Simulation summary

Task: estimate the MACE-MPA-0 (machine-learned potential) result for B4Mo (Immm).
Answer: energy of formation -0.18 eV/atom

Task: estimate the PBE result for CaMg4Sr (P63mc) (remark: doubtful).
Answer: density of states within about 0.4 eV of the Fermi level 0.736 states/eV per atom

Task: estimate the PBE result for the (11-20) face of GaInO4Zn (R3m) (slab thickness = 4.9 Å).
Answer: ionization energy 5.62 eV

Task: estimate the PBEsol result for a substitutional Cd impurity at the Al site (next to 11 Al and 4 Cu) in Al4AuCu (Cmme) (doped with 3.12% cadmium).
Answer: density of states within about 0.4 eV of the Fermi level 0.352 states/eV per atom

Q: What does PET-OMat-S (machine-learned potential) give for Sn3SiS8 (C2)?
A: The shear modulus (Hill average) is 11.58 GPa, the Young's modulus (Hill average) is 27.11 GPa, the highest zone-centre vibration of the computed cell is 536.4 cm⁻¹, the Poisson's ratio (Hill average) is 0.171, the longitudinal speed of sound in a polycrystal is 3.040 km/s and the transverse speed of sound in a polycrystal is 1.915 km/s.

Q: What does PET-MAD-S 1.6 (machine-learned potential) give for AlPd4Zn (Pmn21)?
A: The lowest optical phonon at the zone centre (negative if imaginary) is 73.68 cm⁻¹.

Q: What does r2SCAN give for CHf2N (C2/m) (remark: doubtful: the average over energy may be far from the value at the Fermi level itself, and can even change the other way)?
A: The density of states within about 0.4 eV of the Fermi level is 0.244 states/eV per atom.

In experiments on Al2O3 (phase not stated), the electron affinity is 1 eV.
Q: What does PBEsol+D3 give for the (001) face of theta-Al2O3 (slab thickness = 16.5 Å)?
A: The electron affinity is 3.99 eV.

Q: What does LDA give for a two-dimensional (2D) nanosheet of 1T-HfS2 (thickness of 5 layers)?
A: The mean electron mass is 0.43 m_e.

Task: estimate the PBEsol result for a neutral H interstitial in Se (P3121) (27-atom cell, from the pure elements).
Answer: defect formation energy 0.98 eV

Task: estimate the LDA result for Hf3Mo2N8W3 (Pm).
Answer: energy of formation -1.19 eV/atom

Q: What does PET-OMat-S (machine-learned potential) give for AgCuNiSn (Pm)?
A: The bulk modulus is 106 GPa.

Task: estimate the PBEsol result for the (11-20) face of AlAsGaSb (R3m) (slab thickness = 6.3 Å).
Answer: mean distance to the nearest neighbour 2.500 Å, distance between the film's outermost nuclei 4.887 Å and shortest distance between two atoms 2.430 Å

Q: What does PBEsol give for the (110) face of cubic AsB (slab thickness = 21.9 Å)?
A: The ionization energy is 5.07 eV.

Q: What does PBE give for B8Fe4Ni3Pd (Cm)?
A: The energy of mixing from FeNiB2 and FePdB2 in the Pmn21 structure is 19.23 meV/atom.

Q: What does PET-MAD-S 1.6 (machine-learned potential) give for PbSeSnTe (R3m)?
A: The volume is 31.3 Å³/atom.

Q: What does PBEsol give for AlN3Sc2 (C2/m)?
A: The lattice constant a is 15.94 Å, the lattice constant b is 3.071 Å and the lattice constant c is 5.348 Å.

Q: What does r2SCAN+D3(BJ) give for a substitutional Sb impurity at the S site (site 1 of 4) in Mo3S8W (Pmm2) (1 out of 16) (remark: doubtful: the moment doesn't fit the electron count, so bands are partly filled on this k-mesh)?
A: The net spin moment of the cell is 0.875 μB and the largest spin moment on one atom is 0.159 μB.

Q: What does PBEsol give for a neutral Te monovacancy in CdMg3S3Te (P3m1) (32-atom supercell, referenced to the pure elements)?
A: The defect formation energy is 2.46 eV.

Q: What does SevenNet-l3i5 (machine-learned potential) give for the (101) face of As2Fe2K (I4/mmm) (slab thickness = 3.6 Å)?
A: The surface energy is 1.05 J/m2.

Measurements on Au2P2Pb (Cmcm) find a = 3.236, b = 11.371, c = 11.218 Å (X-ray diffraction, on the paper's own axes).
Task: estimate the r2SCAN result for Au2P2Pb (Cmcm).
Answer: lattice constant a 3.278 Å, lattice constant b 11.45 Å and lattice constant c 11.25 Å

Q: What does PBE give for the (010) face of C54 Si2Ti (slab thickness = 6.2 Å)?
A: The mean distance to the nearest neighbour is 2.523 Å, the distance between the film's outermost nuclei is 5.201 Å and the shortest distance between two atoms is 2.489 Å.

Task: estimate the LDA result for a neutral Al monovacancy in AlNi (R-3m) (in-plane biaxial strain of +1.6%, (0001) orientation (pseudocubic {111}), 32-atom simulation cell).
Answer: density of states within about 0.4 eV of the Fermi level 0.542 states/eV per atom

Q: What does r2SCAN give for a substitutional C impurity at the B site in B4CrTi (P6/mmm) (doped with 25% carbon)?
A: The lattice constant a is 2.929 Å, the lattice constant c is 6.595 Å, the mean distance from the doped site to its 3 nearest neighbours is 1.692 Å and the change in volume per atom is -0.414 %.

Q: What does PET-OMat-S (machine-learned potential) give for the (110) face of Cs2F6Pd (Fm-3m) (slab thickness = 6.3 Å)?
A: The surface energy is 0.13 J/m2.

As measured, PS3Sn (Pc) has a = 9.378, b = 7.488, c = 6.513 Å (ferroelectric monoclinic Pn, Pn setting, x-ray diffraction, on the paper's own axes).
Q: What does r2SCAN give for PS3Sn (Pc)?
A: The lattice constant a is 6.598 Å, the lattice constant b is 7.580 Å and the lattice constant c is 11.85 Å.

Task: estimate the r2SCAN result for a neutral Mg monovacancy in Mg3P4Sb2 (P-43m) (36-atom supercell, referenced to the pure elements).
Answer: defect formation energy 1.99 eV

Q: What does GFN1-xTB (tight binding) give for GeSi (Fm-3m)?
A: The longitudinal speed of sound in a polycrystal is 6.043 km/s, the transverse speed of sound in a polycrystal is 3.048 km/s and the elastic Debye temperature is 385.6 K.

Task: estimate the LDA result for the (001) face of Al2Ni (Immm) (slab thickness = 12.0 Å).
Answer: work function 4.02 eV

Measurements on As2MgSi (I-42d) find a = 5.908, c = 10.6 Å.
Q: What does r2SCAN give for chalcopyrite As2MgSi?
A: The density is 3.593 g/cm³, the mean distance to the nearest neighbour is 2.424 Å, the lattice constant a is 5.911 Å, the lattice constant c is 10.70 Å and the mean distance from Mg to its 4 nearest neighbours is 2.614 Å.

Q: What does SCAN give for Cl substituting for Se (3-fold site) in Sb4Se3Te3 (C2/m) (8.33% Cl)?
A: The calculated gap between filled and empty levels is 0.000 eV.

Q: What does PBE give for a neutral Sb-on-In antisite (site 5 of 5) in In5P4Sb (Cm) (30-atom supercell, referenced to the pure elements)?
A: The defect formation energy is 1.82 eV.